Computed values

1. hafnium molybdenum silicide (Hf3MoSi4) [Pm, monoclinic]: DFT-PBE energy of formation -0.63 eV per atom
2. ordered Hf0.75Zr0.25Se2, two-dimensional (2D) nanosheet, isotropic in-plane strain of +1.5%: DFT-PBE energy relative to the unstrained cell 4.432 meV/atom, mean in-plane stress, positive in tension 1.149 N/m
3. tungsten nitride (W2N) [P-31m, trigonal], (0001)-plane biaxial strain: +1%: optB88-vdW volume 12.7 Å³ per atom
4. barium iron titanium oxide (BaFe2TiO6) [P4/mmm, tetragonal]: DFT-PBEsol (remark: doubtful) theoretical band gap 0.00 eV
5. Al2AsPO8 [P222], -2.4% biaxial strain in the (100) plane, other dimensions held: PBE0@PBE theoretical smallest direct gap 6.414 eV
6. Hf3TiN4 [R-3m]: DFT-PBE volume 11.2 Å³ per atom
7. Ba2ZrSnO6 [Fm-3m], +2% biaxial strain in the (001) plane: RPBE theoretical band gap 3.28 eV [measured: unstrained BaZr0.5Sn0.5O3 (alloy, Pm-3m): band gap 4.2 eV (UV-vis diffuse reflectance at room temperature)]
8. zinc indium aluminum oxide (ZnInAlO4) [Imma, orthorhombic]: DFT-PBEsol elastic Debye temperature 547.7 K
9. ordered Si0.5Sn0.5 [Pmma, orthorhombic], -3% strain along [010], no Poisson relaxation: DFT (LDA) energy relative to the unstrained cell 9.627 meV/atom, uniaxial stress, positive in tension -3.953 GPa
10. ordered GaTe0.25Se0.5S0.25 [P3m1, trigonal]: DFT-r2SCAN (remark: doubtful: it includes the strain energy of another functional's geometry) energy of formation -0.60 eV per atom
11. nevskite (BiSe) [P-3m1]: RPBE+D3 (remark: doubtful: it includes the strain energy of another functional's geometry) energy of formation -0.33 eV per atom [measured: formation enthalpy -44 kJ/mol (298.15 K, solution calorimetry)]
12. L10 NiFe [P4/mmm, tetragonal], (001)-plane biaxial strain: -2%: DFT-r2SCAN density of states within about 0.2 eV of the Fermi level 0.527 states/eV per atom, mean Fermi velocity 5.571 10⁵ m/s, spin polarisation near the Fermi level -48.63 %, largest spin moment on one atom 2.802 μB [measured: unstrained NiFe (alloy, Fm-3m): ordered moment 2.6 μB (for Fe, neutron diffuse scattering)]
13. In6MnSi2O9 [Fm-3m, cubic]: PBE+U net moment 0.17 μB per atom
14. TiNb2CN2 [Imm2, orthorhombic], under uniaxial strain of +1.5% in the [001] direction: DFT-PBEsol longest distance from Nb to its first shell of neighbours 2.235 Å, mean transverse strain -0.405 %
15. strontium zirconium ruthenium oxide (Sr2ZrRuO6) [P4/mmm, tetragonal]: DFT-PBE volume 13.5 Å³ per atom
16. Co5Ru3 intermetallic [P-6m2, hexagonal]: PET-OMat-S (machine-learned potential) lowest optical phonon at the zone centre (negative if imaginary) 56.72 cm⁻¹
17. Zr3GeO8 [Immm, orthorhombic], under uniaxial strain of -1% in the [010] direction: DFT-PBE energy relative to the unstrained cell 1.525 meV/atom, uniaxial stress, positive in tension -3.671 GPa
18. niobium tungsten sulfide (NbW3S8) [Pmm2, orthorhombic], (010)-plane biaxial strain: +1%: PBE+D3(BJ) lattice constant a 3.221 Å, lattice constant b 11.95 Å, lattice constant c 5.588 Å, density 6.957 g/cm³, mean distance to the nearest neighbour 2.419 Å, shortest distance from S to its first shell of neighbours 2.408 Å
19. ScSi2NbO8 [I-4m2, tetragonal], (110)-plane biaxial strain: -1.2%: LAK hole mass (harmonic mean over directions) 2.559 m_e, energy relative to the unstrained cell 3.598 meV/atom, mean in-plane stress, positive in tension -4.469 GPa
20. RbAlPBr [Cc], +0.5% biaxial strain in the (100) plane: DFT-r2SCAN mean electron mass 0.31 electron masses
21. potassium lanthanum silicide (KLaSi4) [Pmmm, orthorhombic], (100)-plane biaxial strain: +3%: MACE-MPA-0 (machine-learned potential) volume 23.3 Å³ per atom
22. λ-MnO2: revTPSS (remark: not the ground state) largest spin moment on one atom 2.844 μB [measured: MnO2 (P42/mnm): ordered moment 2.34 μB (for Mn)]
23. rutile GeO2 [P42/mnm], +1.5% shear strain between [110] and [001]: DFT (LDA) hole mass (harmonic mean over directions) 1.298 m_e, energy relative to the unstrained cell 1.001 meV/atom, shear stress 2.354 GPa
24. Zn4S2SeTe [P3m1], +4.5% uniaxial strain along [0001]: Stillinger-Weber (force field) energy relative to the unstrained cell 12.70 meV/atom, uniaxial stress, positive in tension 3.829 GPa